Calculated properties

With PET-MAD-S 1.6 (machine-learned potential), we obtain for the (100) face of ordered W0.6Mo0.4Si2 (C2/m) (8.3 Å thick film) a surface energy of 2.44 J/m².
With HSE03, we obtain for the (001) face of BC8 Si (H-passivated thin film, t = 10.0 Å) a calculated smallest direct gap of 0.881 eV. Measurements on bulk Si (Ia-3) find a band gap of 0.03 eV (far-infrared transmission).
With HSE06@PBE, we obtain for the (100) face of BaCdSbF (P4/nmm) (7.0 Å thick film) a calculated smallest direct gap of 0.947 eV.
Calculations on Co at the Li position in ordered Li0.5Na0.5AgO (C2/c) (1 of 4 replaced) with DFT-PBE yield a substitution energy of 3.11 eV.
With MACE-MPA-0 (machine-learned potential), we obtain for a two-dimensional (2D) nanosheet of TiSTe (P3m1) (1 layer thick) (remark: doubtful: it includes the strain energy of another functional's geometry) a formation energy of -1.03 eV per atom.
Calculations on a neutral Sn vacancy in GeSi2C2Sn (P3m1) (24-atom cell) with revTPSS yield a density of states within about 0.4 eV of the Fermi level of 0.242 states/eV per atom.
Calculations on B substituting for Si (site 2 of 5) in SnSi5Ge6 (P3m1) (1 in 20) with DFT (r2SCAN) (remark: doubtful) yield a net spin moment of the cell of 0.000 μB and a largest spin moment on one atom of 0.000 μB.
Calculations on ordered Al0.5In0.5B3N4 (Cm) with PBEsol+D3(BJ) yield an electron effective mass of 0.58 electron masses.
With DFT-PBE, we obtain for ordered W0.75Mo0.25 (R-3m) a lattice constant a of 8.976 Å, a lattice constant c of 2.757 Å, a density of 16.77 g/cm³, a mean distance to the nearest neighbour of 2.749 Å and a shortest distance between two atoms of 2.749 Å.
With DFT-PBE, we obtain for ScInTa2O8 (P2) (remark: doubtful) a hole mass (harmonic mean over directions) of 2.922 m_e.
Calculations on MgGeP2 (I-42d) with HSE06@PBE yield a calculated band gap of 2.05 eV. Experiment gives MgGeP2 (sphalerite, F-43m) a band gap of 2.0 eV.
With DFT-PBEsol, we obtain for the (110) face of zinc-blende InSb (6.9 Å thick film) a mean distance to the nearest neighbour of 2.821 Å, a distance between the film's outermost nuclei of 5.161 Å and a shortest distance between two atoms of 2.810 Å.
With DFT (LDA), we obtain for Tl2VCS (P-6m2) (remark: doubtful) a density of states within about 0.2 eV of the Fermi level of 0.682 states/eV per atom, a largest spin moment on one atom of 0.000 μB and a spin polarisation near the Fermi level of 47.27 %.
With DFT-PBE, we obtain for a neutral Li-site vacancy in LiPt6Pd (P4/mmm) (32-site supercell) a density of states within about 0.4 eV of the Fermi level of 1.107 states/eV per atom.
Calculations on Sn at the Al position in ScAlO3 (R3c) (1 of 8 replaced) with PET-OMat-S (machine-learned potential) yield a substitution energy of 5.10 eV.
With MACE-MPA-0 (machine-learned potential), we obtain for a neutral Bi-on-Se antisite in NaBiSSe (R3m) (28-atom cell, from the pure elements) a formation energy of 1.96 eV.
With DFT-PBE, we obtain for ordered Mg0.5Zn0.5Sn0.5Si0.5N2 (I-4) an energy of mixing from Mg2SnSiN4 and Zn2SnSiN4 in the I-4 structure of -5.414 meV/atom.
Calculations on Ta2NbP3 (P-62m) with PET-OMat-S (machine-learned potential) yield a shear modulus (Hill average) of 123.6 GPa, a Young's modulus (Hill average) of 306.5 GPa, an elastic constant C11 of 286.2 GPa, an elastic constant C12 of 127.0 GPa, an elastic constant C13 of 132.6 GPa and an elastic constant C33 of 449.5 GPa.
With DFT-PBEsol, we obtain for MoAlB MAB phase a formation energy of -0.49 eV per atom. Experiment gives it a formation enthalpy of -132 kJ/mol (layered orthorhombic MoAlB, ceramic, 298 K, thermal analysis and calorimetry with literature data for MoB and Al).
With DFT-PBEsol, we obtain for Al at the Si position (5-fold site) in LaIrSi3 (I4mm) (1 of 15 replaced) a substitution energy of 0.44 eV.
Calculations on Cs2SiCl3F3 (Fmm2) with DFT-PBEsol yield a volume of 25.7 Å³ per atom.
Calculations on ordered Sn0.5Ge0.25Si0.25 (R3m) with DFT-PBE (remark: doubtful) yield an elastic constant C44 of 28.23 GPa, a Poisson's ratio (Hill average) of 0.245, a Vickers hardness (empirical estimate) of 4.669 GPa, a longitudinal speed of sound in a polycrystal of 4.340 km/s, a transverse speed of sound in a polycrystal of 2.524 km/s and an elastic Debye temperature of 271.6 K.
With DFT-PBEsol, we obtain for the (101) face of CuAl2-type Fe2B (4.8 Å thick film) a density of states within about 0.2 eV of the Fermi level of 0.834 states/eV per atom, a spin polarisation near the Fermi level of -44.34 % and a largest spin moment on one atom of 2.379 μB.
With DFT (LDA), we obtain for the (010) face of PtNiSi2 (Pmc2_1) (17.2 Å thick film) a density of states within about 0.2 eV of the Fermi level of 0.417 states/eV per atom.
Calculations on the (100) face of LaCuSbO (P4/nmm) (8.2 Å thick film) with DFT (r2SCAN) yield a calculated band gap of 0.00 eV.
With DFT-PBE, we obtain for the (010) face of GaAl2P3 (Imm2) (11.6 Å thick film) (remark: doubtful: it includes the strain energy of another functional's geometry) a surface energy of 0.96 J/m².
Calculations on GaAlB4N6 (P3m1) with MACE-MPA-0 (machine-learned potential) yield a bulk modulus of 263 GPa.
Calculations on the (010) face of RuVO4 (P2_1/c) (4.8 Å thick film) with PET-OMat-S (machine-learned potential) yield a surface energy of 1.25 J/m².
Calculations on NaLaZr2O6 (Cmmm) with PW91 yield a calculated band gap of 2.57 eV.
Calculations on Na4CuPdF8 (P-1) with vdW-DF-C09 yield a largest spin moment on one atom of 0.659 μB.
With rev-vdW-DF2, we obtain for NbZrS2Te2 (P2/m) a volume of 24.1 Å³ per atom.
With DFT-PBEsol, we obtain for the (001) surface of PdNi5 (P2/m) (12.2 Å film) a density of states within about 0.2 eV of the Fermi level of 1.775 states/eV per atom, a spin polarisation near the Fermi level of -80.42 % and a largest spin moment on one atom of 0.751 μB.